First-principles data

At the PET-MAD-S 1.6 (machine-learned potential) level, Zr5CuPb3 in P63/mcm (-0.5% biaxial strain in the (10-10) plane) shows a volume of 21.8 Å³ per atom.
According to PBE, Cs2ZrCl6 in Fm-3m has a volume of 34.4 Å³ per atom. In the lab, it shows a volume of 31.31 Å³/atom (diffraction).
At the PW91 level, body-centered cubic V shows a volume of 13.5 Å³ per atom. In experiments on it, the volume is 13.85 Å³/atom (300 K, diffraction).
According to MACE-MPA-0 (machine-learned potential), ThHf2O6 in C2/m has a volume of 14.9 Å³ per atom.
At the PBEsol level, hexagonal As3 Cd4 Cu1 in P-6m2 shows a volume of 21.3 Å³ per atom.
At the rigid-ion Morse (force field) level, monoclinic O8 Si3 Ti1 in C2/m ((010) biaxial strain, ε = +1.5%) shows a volume of 9.0 Å³ per atom.
According to PET-OMAD-S (machine-learned potential), monoclinic Pd1 Pt1 Se2 Te2 in Pm (P = 1.5 GPa) has a volume of 21.2 Å³ per atom.
According to MACE-MPA-0 (machine-learned potential), trigonal Cd1 Hg8 Mg1 Se10 in P3m1 has a volume of 30.6 Å³ per atom.
At the PBE level, tetragonal Ge1 Mo1 Si1 in I4mm shows a volume of 14.5 Å³ per atom.
At the PBEsol level, orthorhombic Al2 Nb1 Ti1 in Amm2 shows a volume of 16.1 Å³ per atom.
At the PBE level, rhombohedral Bi1 Cu3 S3 in R-3 ((0001) biaxial strain, ε = +0.8%) shows a volume of 19.3 Å³ per atom. Experiment gives unstrained Bi1 Cu3 S3 (P212121) a volume of 19.26 Å³/atom (diffraction).
According to BLYP, orthorhombic Hf3 O8 Zr1 in Amm2 has a volume of 11.9 Å³ per atom.
According to PBEsol, tetragonal Co2 Ir1 Ta1 in P4/mmm has a volume of 12.7 Å³ per atom.
According to PBEsol, orthorhombic As2 In3 P1 in Pmm2 ((001) biaxial strain, ε = -2%) has a volume of 26.7 Å³ per atom.
At the BKS (force field) level, SiO2 in C2/c (+0.8% uniaxial strain along [001]) (remark: doubtful: it relaxed to a cell whose proportions differ from the given one's by over 8%) shows a volume of 13.3 Å³ per atom. Measurements on unstrained SiO2 (C2/c) find a volume of 17.22 Å³/atom (diffraction).
At the PBEsol level, hexagonal As3 N1 Si3 in P6_3/m shows a volume of 20.2 Å³ per atom.